First-principles data

[HSE06] KCr3S5 (C2/m): computed min. direct gap = 2.13 eV
[PBEsol] intermetallic CaHgPb (P6₃/mmc, No. 194): net magnetic moment μ = 0.00 μB/atom
[r2SCAN] WN (Fm-3m): net magnetic moment μ = 0.00 μB/atom
[an optimally tuned hybrid (PBE-based)] strontium hafnium oxide (Sr₂Hf₃O₈) (C2/m, No. 12): tuned fraction of short-range exact exchange = 28.1 %, position variance ⟨r²⟩ − ⟨r⟩² of the tuning Wannier function = 1.10 Å²
[a fit to the RPA's screening (on r2SCAN's bands)] ordered Mg₀.₈Zn₀.₂Se (R3m, No. 160): screening wave vector = 1.15 Å⁻¹
[r2SCAN+rVV10] Ta2Ni3Ga (P63/mmc): net magnetic moment μ = 0.41 μB/atom
[r2SCAN+rVV10] intermetallic La₃Pt₄Ga₇ (C2/m, No. 12), (0 0 1) facet: electron work function = 3.91 eV
[r2SCAN] Fe4Al3 (I4/mmm), (001) surface (remark: on (001), next to Al, at a higher saddle than the lowest, with the bond at 1.21 Å): N₂ dissociation TS energy (r2SCAN) = 1.166 eV
[HSE06] PbSi₂₉N₄₀ (Pm, No. 6): computed bandgap energy = 4.18 eV
[r2SCAN] molybdenum iron boride (Mo₂FeB₂) (P4/mbm, No. 127): largest atom-resolved magnetic moment = 2.55 Bohr magnetons, saturation magnetization = 0.00 T, magnitude of the spin polarization at the Fermi level = 0.00 %, energy change from FM to the most stable non-FM ordering = -88 meV per magnetic atom
[RPBE] PdGeSb (Pbca, No. 61), (0 0 1) facet: H adsorption energy (RPBE) = 0.19 eV
[r2SCAN+rVV10] yttrium germanide (YGe₃) (Cmcm, No. 63): density ρ = 6.23 g/cm³, energy relative to competing phases = 31 meV atom⁻¹, cohesion energy = 4.64 eV per atom, electronic density of states at the Fermi level N(E_F) = 0.29 per eV per atom
[the study of doping limits (r2SCAN+rVV10, against HSE06's band edges)] Cd3ZnS4 (P-43m): p-type dopability limit above the valence band edge = -0.01 eV, n-type doping limit below the conduction band minimum = -0.62 eV
[PBE0] silver gold fluoride (AgAuF₄) (I4/mcm, No. 140): cell volume per atom = 15.8 Å^3/atom [experiment: volume = 15.12 Å³/atom (diffraction)]
[r2SCAN] yttrium scandium nitride (YSc₅N₅) (Cm, No. 8): density ρ = 4.39 g/cm³, cohesion energy = 6.31 eV per atom, electronic density of states at the Fermi level N(E_F) = 0.21 per eV per atom
[HSEsol] alpha-Sr₂VO₄ (I4/mmm, No. 139): computed min. direct gap = 2.44 eV, density ρ = 5.35 g/cm³, energy relative to competing phases = -21 meV atom⁻¹ [experiment: Sr2VO4 (I4/mmm): band gap = 0.2 eV (film, optical conductivity)]
[derived from HSE06, and from the study of doping limits (r2SCAN, against HSE06's band edges)] Zn₂Si₂As₃P (C2, No. 5): energy difference between the n-type and p-type doping limits = 1.76 eV
[r2SCAN] MnSnTeO6 (P321): shear modulus μ = 65 GPa, Young's modulus (Y) = 172 GPa
[r2SCAN] samarium tin fluoride (SmSnF₇) (P2₁/c, No. 14): bulk elastic modulus = 49 GPa
[r2SCAN] SrLaNiRuO₆ (Cm, No. 8), (0 1 0) facet: E_vac − E_VBM = 5.19 eV
[the study of a defect (r2SCAN+rVV10, against HSE06's band edges)] bismuth selenide (Bi₂Se₃) (C2/m, No. 12), S at an interstitial site (Sᵢ): defect formation energy at mid-gap under the most favorable growth conditions = 1.50 eV, formation energy of the interstitial with the Fermi level at midgap, referenced to the pure element = 0.95 eV
[the study of doping limits (r2SCAN, against HSE06's band edges)] strontium calcium titanium oxide (SrCa₃Ti₄O₁₂) (Pm, No. 6): n-type doping limit below the conduction band minimum = -0.93 eV, p-type dopability limit above the valence band edge = 1.35 eV
[r2SCAN] K₃SbSeS₃ (R3c, No. 161), (112̄3) facet (remark: perhaps lowered by a distortion): surface energy σ = 0.32 J m⁻²
[the study of a defect (r2SCAN, against HSE06's band edges, with one trapped carrier's self-interaction removed)] bismuth tin oxide (Bi₁₂SnO₂₀) (I23, No. 197), In substituting for Sn (In_Sn): defect formation energy at mid-gap under the most favorable growth conditions = -0.08 eV, formation energy of the defect on its preferred site (Fermi level at midgap, most favourable chemical potentials) = -0.08 eV
[r2SCAN] nickel zinc silicide (Ni₈ZnSi₂) (Immm, No. 71): cell volume per atom = 11.0 Å^3/atom
[HSEsol] strontium hafnium vanadium oxide (Sr₂₄Hf₃VO₃₂) (P4/mmm, No. 123): E_form = -3.02 eV per atom
[r2SCAN] intermetallic Mn₃Co₄Al (I4/mmm, No. 139), (1 0 2) facet: surface energy σ = 2.63 J m⁻²
[r2SCAN] intermetallic CaCu₄Al₈ (I4/mmm, No. 139), (1 1 0) facet: surface energy σ = 1.29 J m⁻²
[HSE06] Sr₂CuO₂Cl (R3̄m, No. 166): computed min. direct gap = 4.28 eV, computed band gap with SOC = 4.14 eV
[r2SCAN] antiperovskite Ca₃TlN, (2 1 1) facet: electron work function = 2.35 eV
[r2SCAN+rVV10] tantalum sulfide (Ta₅S₂) (I4/mmm, No. 139): elongation of the Wulff shape = 1, flatness of the Wulff construction = 5.38, fractional area of the dominant set of symmetry-equivalent faces on the Wulff polyhedron = 72 %, Wulff-averaged surface energy = 0.87 J m⁻², formation energy of a 5 nm nanoparticle = -0.424 eV per atom, sphericity of the equilibrium crystal shape = 0.60
[HSE06] Sr2GeSe4 (P21/m): computed min. direct gap = 2.30 eV [experiment: Sr2GeSe4 (Ama2): band gap = 2.0 eV (optical)]